Simulation summary

HSE12 run on Hf2 Pt1 Se10 Sn2, As(Se) defect (site 3 of 10) in a sheet, doped with 5% arsenic finished: calculated largest energy gap near the Fermi level = 1.082 eV, calculated energy gap between occupied and unoccupied states = 0.000 eV, largest atomic spin magnetic moment = 0.165 μB
HSE06 hybrid DFT run on chalcopyrite CuInS2, Mo(Cu) defect, doped with 12.5% molybdenum finished: calculated largest energy gap near the Fermi level = 0.228 eV, calculated energy gap between occupied and unoccupied states = 0.000 eV [experimental value: undoped CuInS2 (chalcopyrite, I-42d): band gap 1.53 eV (single crystal, 300 K, spectroscopic ellipsometry)]
OFR2 run on CdS (R3m), neutral S vacancy (site 3 of 3), 24-atom cell finished: calculated largest energy gap near the Fermi level = 1.585 eV, calculated energy gap between occupied and unoccupied states = 1.585 eV [experimental value: undoped CdS (greenockite, P63mc): band gap 2.4 eV]
HSE06 hybrid DFT run on Co1 H6 Li1 Na2 (P-3m1, #164), neutral Co(Li) defect, 60-site supercell finished: calculated largest energy gap near the Fermi level = 2.229 eV, calculated energy gap between occupied and unoccupied states = 2.229 eV, total spin magnetic moment of the cell = 2 μB, largest atomic spin magnetic moment = 1.745 μB